* AlSiSb in P3m1, no. 156, -1.5% (11-20) biaxial strain: DFT-HSE06 theoretical smallest direct gap 0.507 eV
* bismuth tungstate in Aea2, no. 41, ε_biax = -4.5% in the (001) plane, all other strains zero: DFT-PBEsol theoretical smallest direct gap 1.608 eV
* Sr2LaNbO6 (strontium lanthanum niobium oxide) in C2/m, no. 12: GW (G0W0 from r²SCAN) theoretical smallest direct gap 5.086 eV
* Sr3SiS in Pm-3m, no. 221: CAM-B3LYP theoretical smallest direct gap 2.568 eV
* ordered Si0.5Ge0.375Sn0.125 in Amm2, no. 38, under an applied pressure of 2 GPa: DFT-HSE06 theoretical smallest direct gap 0.727 eV
* C18H8N4O2 in C2/m, no. 12, under an applied pressure of 4 GPa: HSE06+D3(BJ) theoretical smallest direct gap 2.532 eV
* MgPb3S2SeTe in I4mm, no. 107, [110] axis strained uniaxially by +0.8%: r²SCAN0 theoretical smallest direct gap 2.118 eV, median energy of the optical transitions 4.562 eV
* silica in P1, no. 1, +2% strain along [100], no Poisson relaxation: B3LYP theoretical smallest direct gap 7.745 eV; vs experiment: unstrained SiO2 (P42/mnm): optical gap = 8.75 eV (single crystal, 290 K, optical absorption threshold)
* Ba3SrPd4Te4 in C2: DFT-r2SCAN theoretical smallest direct gap 0.516 eV
* Na5H4F in R-3m, +1% biaxial strain in the (0001) plane: DFT-HSE06 theoretical smallest direct gap 5.367 eV, energy relative to the unstrained cell 0.416 meV/atom, mean in-plane stress, positive in tension 0.625 GPa
* zinc-blende AlAs in F-43m: DFT (LDA) theoretical smallest direct gap 1.768 eV; vs experiment: smallest direct gap = 3.13 eV (Γ point)
* In2Al5As4P3 in R3m, no. 160: DFT-HSE06 theoretical smallest direct gap 1.872 eV
* C6HI2N3O6 in C2, no. 5: PBE0 theoretical smallest direct gap 3.827 eV
* γ-GaSe in R3m, +0.5% uniaxial strain along [11-20]: r²SCAN+D3(BJ) theoretical smallest direct gap 1.389 eV; vs experiment: unstrained GaSe (R3m): band gap = 2.1 eV (Photoluminescence)
* Sr2HfPbO6 (strontium hafnium lead oxide) in R3, no. 146: GW (G0W0 from r²SCAN) theoretical smallest direct gap 4.021 eV
* silicon monoselenide in Cmc21, no. 36: vdW-DF theoretical smallest direct gap 0.291 eV
* Si2CAs4 in Aea2: DFT-r2SCAN (remark: doubtful: the gap is so narrow that the bands may be crossed or inverted) theoretical smallest direct gap 0.687 eV
* LiSb3O4F2 in Amm2, no. 38: B1WC theoretical smallest direct gap 3.637 eV
* AuScO2 (gold scandium oxide) in R-3m, no. 166, at the lattice parameters of AgScO2: GW (G0W0 from PBE) theoretical smallest direct gap 3.049 eV
* Cd2MgS3 (cadmium magnesium sulfide) in I4/mmm, no. 139: DFT-HSE06 theoretical smallest direct gap 2.609 eV
* nitrogen in P-1, no. 2, under an applied pressure of 3 GPa: B3PW91 theoretical smallest direct gap 8.969 eV; vs experiment: N2 (Pa-3): optical gap = 8.5 eV (film, 6 K, VUV absorption)
* Zn2PbSe4 in I-4, on the lattice of Zn2SnSe4: OFR2 theoretical smallest direct gap 0.204 eV
* baddeleyite-type TaNO, shear strain of +2.25% between the [001] and [010] directions: DFT-HSE06 theoretical smallest direct gap 3.365 eV, energy relative to the unstrained cell 2.012 meV/atom, shear stress 2.695 GPa; vs experiment: unstrained TaNO (P21/c): smallest direct gap = 2.67 eV (powder, optical)
* GeSc2S2Te2 in Pmm2, no. 25: DFT-HSE06 theoretical smallest direct gap 0.757 eV
* HfPt2S2Se4 in P-3m1, no. 164, at the lattice parameters of TiPt2S2Se4: MS0 (remark: doubtful: the gap is so narrow that the bands may be crossed or inverted) theoretical smallest direct gap 0.854 eV
* Ca5MgTe5S in Cm, no. 8, ε_biax = +1.5% in the (100) plane, all other strains zero: evGW0@r²SCAN theoretical smallest direct gap 3.513 eV
* GaB2NP2 in P3m1, no. 156, at the lattice parameters of GaB2NAs2: HISS theoretical smallest direct gap 2.075 eV
* CuAu-ordered CuInS2 in P-4m2, -1.6% biaxial strain in the (001) plane: GW (G0W0 from HSE06) theoretical smallest direct gap 1.050 eV, median energy of the optical transitions 5.707 eV; vs experiment: unstrained CuInS2 (chalcopyrite, I-42d): band gap = 1.55 eV (direct)
* Hg2Zn5S7 (mercury zinc sulfide) in I-4m2, no. 119: HSE12s+SOC theoretical smallest direct gap 1.844 eV, hole mass (harmonic mean over directions) 0.540 m_e
* Fr4K2ICl5 in P-3m1, no. 164, under an applied pressure of 6 GPa: SCAN+rVV10 theoretical smallest direct gap 3.647 eV
* Ba2Li2STeF2 in P4mm: MN15 theoretical smallest direct gap 4.559 eV
* BeTe in F-43m, +1.6% biaxial strain in the (111) plane, other dimensions held: DFT-PBEsol theoretical smallest direct gap 3.439 eV; vs experiment: unstrained BeTe (F-43m): smallest direct gap = 4.2 eV